Within PET-OMat-S (machine-learned potential), a (11-20)-oriented surface of rhombohedral AuCoO2 (gold cobalt oxide) (space group R-3m) (12.9 Å thick film) is found to have a surface energy of 1.01 J/m². A (110)-oriented surface of tetragonal La-Sc-Zn compound La2ScZn (space group P4mm) (10.0 Å thick film) was studied in r2SCAN+SOC (remark: doubtful: it includes the strain energy of another functional's geometry), where its surface energy equals 0.83 J/m². Bf-TiB was studied in MACE-MPA-0 (machine-learned potential), where its volume equals 10.5 Å³ per atom. In experiments on TiB (Pnma), the volume is 10.67 Å³/atom (diffraction). Within LDA, a (001)-oriented surface of triclinic Sn-Hg-Bi compound Sn2HgBi2 (space group P-1) (11.5 Å thick film) is found to have a density of states within about 0.2 eV of the Fermi level of 0.576 states/eV per atom. A neutral Be vacancy (V_Be) (next to 4 Te) in monoclinic Be2Zn4SeTe5 (space group Cm) (cell size N_atoms = 36) was studied in GGA-PBEsol, where its theoretical widest gap near the Fermi level equals 1.425 eV and its theoretical gap between filled and empty levels equals 0.000 eV. A (101)-oriented surface of tetragonal IrCoGe4 (iridium cobalt germanide) (space group P4/mmm) (13.3 Å thick film) was studied in BLYP, where its work function equals 4.21 eV. A Hg substitutional on Ga (Hg_Ga) in tetragonal Ti-Cu-Ga compound Ti3Cu2Ga (space group P4/mmm) (1-in-4 replacement) was studied in r²SCAN, where its substitution energy equals 1.37 eV. A Pb substitutional on vanadium (Pb_V) in orthorhombic TaVO5 (tantalum vanadium oxide) (space group Pnma) (1-in-4 replacement) was studied in MS-PBEl (remark: doubtful), where its theoretical widest gap near the Fermi level equals 1.059 eV. Within GGA-PBEsol, a neutral Cs vacancy (V_Cs) (8-fold site) in triclinic Cs3CuF6 (cesium copper fluoride) (space group P-1) (pure-element reservoirs, 30-atom supercell) is found to have a formation energy of 4.79 eV. Within r2SCAN+SOC, RuRh3 (space group P63/mmc) is found to have a density of states within about 0.2 eV of the Fermi level of 1.377 states/eV per atom. Within HSE03, orthorhombic Ba2IrO3 (barium iridium oxide) (space group Immm) is found to have a theoretical band gap of 0.00 eV. Fe substituting for Pt (13-fold site) in Mg5Pt6Al (space group Immm) (1 in 12) was studied in r²SCAN, where its density of states within about 0.4 eV of the Fermi level equals 0.255 states/eV per atom, its spin polarisation near the Fermi level equals -11.29 %, its net spin moment of the cell equals 2.5 μB and its largest spin moment on one atom equals 2.910 μB. A (110)-cut slab of Ba-Sr-Zn compound BaSr2Zn (thickness ≈ 8 Å, indices referred to the ordered cell, La substituted for the outermost Ba) was studied in HSE, where its work function equals 2.69 eV. monoclinic Sr2Ag2ZrSe3S2 (space group C2/m) was studied in SevenNet-0+D3(BJ) (machine-learned potential), where its bulk modulus equals 57 GPa. The (0001) surface of Ga3Bi (space group P63/mmc) (4.6 Å film) was studied in GGA-PBEsol (remark: doubtful), where its work function equals 4.38 eV. monoclinic Ba3WO6 (barium tungsten oxide) (space group C2/m) was studied in HSE12, where its theoretical smallest direct gap equals 4.924 eV and its hole mass (harmonic mean over directions) equals 1.729 m_e. A Na substitutional on Ti (Na_Ti) (15-fold site) in hexagonal Ti5Si3 (1-in-20 replacement) was studied in r2SCAN+SOC, where its substitution energy equals 2.92 eV. The (10-10) surface of YPo (space group Fm-3m) (3.8 Å film) was studied in GGA-PBEsol, where its density of states within about 0.2 eV of the Fermi level equals 1.076 states/eV per atom. Within r2SCAN+SOC, tetragonal Ta-Mo compound Ta2Mo3 (space group P4/mmm) is found to have a density of states within about 0.4 eV of the Fermi level of 0.601 states/eV per atom. Within r²SCAN, a Ca substitutional on Na (Ca_Na) in triclinic Na2MgH4Se2O10 (space group P-1) (1-in-4 replacement) is found to have a lattice constant a of 5.602 Å, a lattice constant b of 5.866 Å, a lattice constant c of 7.269 Å, a mean distance from the doped site to its 11 nearest neighbours of 2.644 Å and a change in volume per atom of 1.163 %. The (001) surface of LaAu4 (space group I4/mmm) (4.8 Å film) was studied in TM (remark: doubtful), where its density of states within about 0.2 eV of the Fermi level equals 0.477 states/eV per atom. A (11-20)-oriented surface of hexagonal Ti4C2AsP (space group P-6m2) (6.3 Å thick film) was studied in v2-sregTM, where its work function equals 4.10 eV. Within GGA-PBEsol, a neutral Sb antisite on the S site (Sb_S) in cubic Pd3Sb2S2 (space group I213) (pure-element reservoirs, 28-atom supercell) is found to have a formation energy of 0.63 eV. Within SevenNet-0+D3(BJ) (machine-learned potential), a sheet of ZrSnSSe3 (space group Pm) (2 layers) is found to have a cleavage energy of 0.35 J/m². Within GGA-PBEsol, a neutral Al antisite on the Co site (Al_Co) in trigonal Co-Al compound CoAl11 (space group P-3m1) (cell size N_atoms = 48) (remark: doubtful) is found to have a net spin moment of the cell of 0.831 μB. The (010) surface of Cd5S3Se2 (space group Imm2) (10.5 Å film) was studied in r²SCAN, where its electron affinity equals 4.25 eV. Within GGA-PBEsol, a neutral Cu vacancy (V_Cu) (next to 3 Ca and 6 In) in trigonal Ca-Cu-In compound CaCuIn (space group P31m) (pure-element reservoirs, 27-atom supercell) is found to have a formation energy of 0.40 eV. A neutral S vacancy (V_S) in trigonal La3N2S (space group P-3m1) (cell size N_atoms = 24) was studied in r2SCAN+SOC, where its density of states within about 0.4 eV of the Fermi level equals 0.377 states/eV per atom. Within HSE, monoclinic HgZn3SSe3 (space group Cm) is found to have a formation energy of -0.73 eV per atom. Within HSE, beta′-MoO3 (remark: doubtful) is found to have a theoretical widest gap near the Fermi level of 2.709 eV and a theoretical gap between filled and empty levels of 2.709 eV. As measured, MoO3 (Pnma) has a band gap of 2.8 eV (powder, diffuse reflectance). Within LDA, Ag2HgBr4 (space group I-42m) is found to have an electron effective mass of 0.23 electron masses. Within LDA, orthorhombic Ti2GeO6 (space group C222) is found to have a highest zone-centre vibration of the computed cell of 1022 cm⁻¹.